[MEAM (force field)] Fe in Fm3̄m: polycrystalline longitudinal sound velocity = 5.399 km s⁻¹, transverse wave speed c_T in a polycrystalline solid = 2.334 km s⁻¹, θ_D from the mean sound velocity = 345.0 K; vs expt.: Fe (Im-3m): longitudinal speed of sound 5.95 km/s (polycrystal, 295 K), transverse speed of sound 3240 m/s, or 3.24 km/s (298 K, Armco iron), Debye temperature 460 K (298 K, calorimetric, from heat capacity)
[PBE+rVV10L] IrRu₃O₈ in C2/m, neutral missing Ru atom (v_Ru) (site 2 of 2), 24-atom cell: average DOS within approximately ±0.4 eV of the Fermi level = 0.628 states/eV per atom
[PET-OMAD-S (machine-learned potential)] SiGe₃ in P4̄m2: VRH shear modulus G = 42.74 GPa, modulus of elasticity (Hill average) = 106.5 GPa, ΔH_mix from the Fd3̄m end members Si and Ge = 9.110 meV atom⁻¹, Poisson's ratio ν_H in the Hill approximation = 0.246, polycrystalline longitudinal sound velocity = 5.227 km s⁻¹, transverse wave speed c_T in a polycrystalline solid = 3.032 km s⁻¹
[LDA] Ga₂InP₃ in I4̄m2, neutral P antisite on the Ga site (P_Ga), 30-atom cell, from the pure elements (remark: doubtful: it includes the strain energy of another functional's geometry): formation enthalpy = 2.60 eV
[PBEsol] MgBiSbO6 in P42nm: heat of formation = -1.56 eV per atom
[PBE] SnGeN₂(0 1 0) surface in Ima2, 7.8 Å film: average nearest-neighbor distance ⟨d_NN⟩ = 1.930 Å, vertical distance between the film's topmost and bottommost nuclei = 5.966 Å, shortest nearest-neighbor distance = 1.765 Å
[r2SCAN+D4] alpha-Al2O3 in R-3c, (0001) surface, 8.7 Å film: EA = 1.36 eV; vs expt.: Al2O3 (phase not stated): electron affinity 1.92 eV
[r2SCAN+SOC] Mo₂WC₃(112̄0) surface in P6̄m2, 7.2 Å film (remark: doubtful): average DOS within approximately ±0.2 eV of the Fermi level = 0.354 states/eV per atom
[PBEsol] GaLaO₃ in Imma, Ti replacing La (Ti_La), 1 in 6: total magnetic moment per cell = 1 μ_B, largest atomic spin magnetic moment = 0.665 μ_B
[r2SCAN] AlGaAs₂ in P3m1, Pb replacing Al (Pb_Al) (site 3 of 3), 1 in 12: substitution energy = 2.30 eV
[PBE0@PBE] NbLaO₄(0 0 1) surface in I4₁/a, 5.9 Å film: EA = 1.33 eV
[PBEsol] NbTaLi₂S₆ in R3: cell volume per atom = 19.0 Å3/atom
[LDA] beta-GaS in P63/mmc, neutral Ga interstitial, 32-atom cell, Ga-rich (remark: doubtful: it includes the strain energy of another functional's geometry): formation enthalpy = 1.38 eV
[AM05] Heusler GaPd₂Li, neutral missing Ga atom (v_Ga), 32-atom cell, from the pure elements (remark: doubtful: it includes the strain energy of another functional's geometry): formation enthalpy = 2.46 eV
[vdW-DF-cx] CrCuBr₄ in P2/m, Se replacing Br (Se_Br) (next to 1 Cr and 2 Cu), 1 in 16: average DOS within approximately ±0.4 eV of the Fermi level = 0.534 states/eV per atom, spin polarization near the Fermi level = 63.44 %, total magnetic moment per cell = 11 μ_B, largest atomic spin magnetic moment = 3.099 μ_B
[r2SCAN] Ge₄Si₃C in R3m: average DOS within approximately ±0.4 eV of the Fermi level = 0.058 states/eV per atom
[PBEsol] T′-La2CuO4 in I4/mmm: unit-cell parameter a = 3.962 Å, lattice parameter c = 12.49 Å, ρ = 6.866 g/cc, average nearest-neighbor distance ⟨d_NN⟩ = 2.194 Å, shortest nearest-neighbor distance = 1.981 Å; vs expt.: a = 3.79, c = 13.19 Å (K2NiF4 type, oxygen excess delta, non-superconducting); La2CuO4 (Cmce): density 7.03 g/cm³ (single crystal, annealed in N2)
[PBE] LaLi₃PSb(112̄0) surface in P3m1, 8.9 Å film: surface energy σ = 0.68 J/m^2
[revPBE] MgSiO3 in C2/m, (001) surface, 22.1 Å film: ionization potential = 5.77 eV
[MACE-MPA-0 (machine-learned potential)] CdHgEu₂ in I4/mmm: cell volume per atom = 30.6 Å3/atom
[PBEsol] MgZnSe2, (11-20) film, about 8 Å thick: unit-cell parameter a = 6.713 Å, lattice parameter b = 7.071 Å, average nearest-neighbor distance ⟨d_NN⟩ = 2.434 Å, thickness between the outermost atoms = 6.696 Å
[PBEsol+D3(BJ)] Al₂CS(112̄0) surface in R3m, 10.4 Å film (remark: doubtful: it includes the strain energy of another functional's geometry): surface energy σ = 1.57 J/m^2
[PW91] rock salt PbTe(0 0 1) surface in Fm3̄m, 16.1 Å film: EA = 3.55 eV; vs expt.: PbTe (Fm-3m): electron affinity 4.6 eV
[HSE06] TaScO₄ in Pc: calculated E_gap = 4.52 eV